DFT results

According to r2SCAN meta-GGA, tetragonal CuGe$_{3}$Sr [No. 107] has a mean density of states in a window of roughly ±0.2 eV centred on E$_{F}$ of 0.211 states/eV per atom.

According to revTPSS, orthorhombic CuPS [No. 31] (remark: doubtful: it includes the strain energy of another functional's geometry) has an E$_{f}$ of -0.03 eV atom⁻¹.

According to DFT-LDA, tetragonal BaMg$_{2}$Zn$_{2}$ [No. 139] has a mean density of states in a window of roughly ±0.2 eV centred on E$_{F}$ of 0.775 states/eV per atom.

According to Tersoff (force field), rhombohedral ordered Si$_{0.5}$Ge$_{0.5}$ [No. 146] (at 5 GPa) has a cell volume per atom of 18.6 Å³ per atom.

At the r2SCAN meta-GGA level, monoclinic Pb$_{2}$Se$_{4}$SnZn [No. 10] shows a cell volume per atom of 26.1 Å³ per atom.

According to DFT (PBEsol), K3F2Br [Immm] has an effective mass of electrons of 0.46 m₀.

At the PET-MAD-S 1.6 (machine-learned potential) level, AgPdSn2 [P4/mmm] shows a cell volume per atom of 20.4 Å³ per atom.

According to RPA@r2SCAN, CaO [Pm-3m] has an E$_{f}$ of -2.73 eV atom⁻¹. Experimentally, CaO (rock-salt, Fm-3m) has a formation enthalpy of -3.294 eV/atom (298 K).

According to r2SCAN meta-GGA, K2NiF4-type Ca$_{2}$O$_{4}$Si [No. 139] (+1% biaxial strain in the (100) plane) has a cell volume per atom of 10.7 Å³ per atom. Experiment gives unstrained Ca2O4Si (P21/c) a volume of 12.37 Å³/atom (diffraction).

At the SOGGA level, tetragonal AgCdZr$_{2}$ [No. 123] (on the lattice of Zr2AgZn) (remark: without LO-TO splitting) shows a maximum zone-center phonon frequency (no LO-TO splitting) of 208 cm^-1.

At the HISS+SOC level, orthorhombic Ag$_{2}$CaGeS$_{4}$ [No. 23] shows a theoretical bandgap of 1.77 eV.

At the vdW-DF3-opt2 level, cubic InSrZn$_{2}$ [No. 216] shows an E$_{f}$ of -0.12 eV atom⁻¹.

At the r2SCAN+D4+SOC level, tetragonal ordered ZnS$_{0.25}$Te$_{0.75}$ [No. 121] shows an effective mass of electrons of 0.14 m₀.

According to DFT-LDA, cubic GaPd$_{2}$Y [No. 225] has an E$_{f}$ of -0.85 eV atom⁻¹.

According to r2SCAN meta-GGA, orthorhombic BGa$_{4}$Sb$_{5}$ [No. 44] has a density ρ of 5.647 g/cm³, an avg. NN distance r$_{NN}$ of 2.508 Å, a cell parameter a of 4.209 Å, a b of 21.08 Å, a cell parameter along the c axis of 5.956 Å and a ⟨d$_{NN}$⟩ (B site, 4-fold coordination) of 2.373 Å.

According to HSE12, orthorhombic Fe$_{2}$Ge$_{3}$Mn$_{4}$Si$_{3}$ [No. 44] has a magnetic moment of 1.30 Bohr magnetons per atom.

At the PET-OMAD-S (machine-learned potential) level, orthorhombic SSc$_{2}$Se$_{2}$ [No. 71] shows a G$_{H}$ of 34.90 GPa, a Young's modulus (Voigt–Reuss–Hill average) of 85.67 GPa, a VRH Poisson's ratio of 0.227, a polycrystalline longitudinal sound velocity of 4.860 km s⁻¹, a polycrystalline transverse sound velocity of 2.888 km s⁻¹ and a Debye characteristic temperature from elastic data of 338.7 K.

According to r2SCAN meta-GGA, tetragonal Co$_{2}$FePt [No. 123] has an E$_{f}$ of -0.18 eV atom⁻¹.

At the HSE06 hybrid DFT level, KSnO3 [P4mm] shows a cell volume per atom of 16.8 Å³ per atom.

According to GFN1-xTB (tight binding), hexagonal NbS$_{2}$Se$_{2}$W [No. 187] (remark: without LO-TO splitting) has a maximum zone-center phonon frequency (no LO-TO splitting) of 433 cm^-1.

According to DFT (PBEsol), monoclinic N$_{4}$Zr$_{3}$ [No. 12] (remark: doubtful) has an average high-frequency dielectric constant of 10.86 and a direction-averaged n(0) of 3.295. Experimentally, N4Zr3 (phase not stated) has a refractive index of 3.2.

At the r2SCAN+D3(BJ)-ATM level, Be2ZnCdTe4 [Pm] (remark: without LO-TO splitting) shows a maximum zone-center phonon frequency (no LO-TO splitting) of 480 cm^-1.

At the HSE06 hybrid DFT level, trigonal Cu$_{3}$S$_{5}$Sc$_{3}$Se [No. 157] (remark: doubtful: it includes the strain energy of another functional's geometry) shows an E$_{f}$ of -1.23 eV atom⁻¹.

According to OFR2, monoclinic Bi$_{4}$S$_{3}$SeTe$_{2}$ [No. 6] has an effective mass of electrons of 0.18 m₀.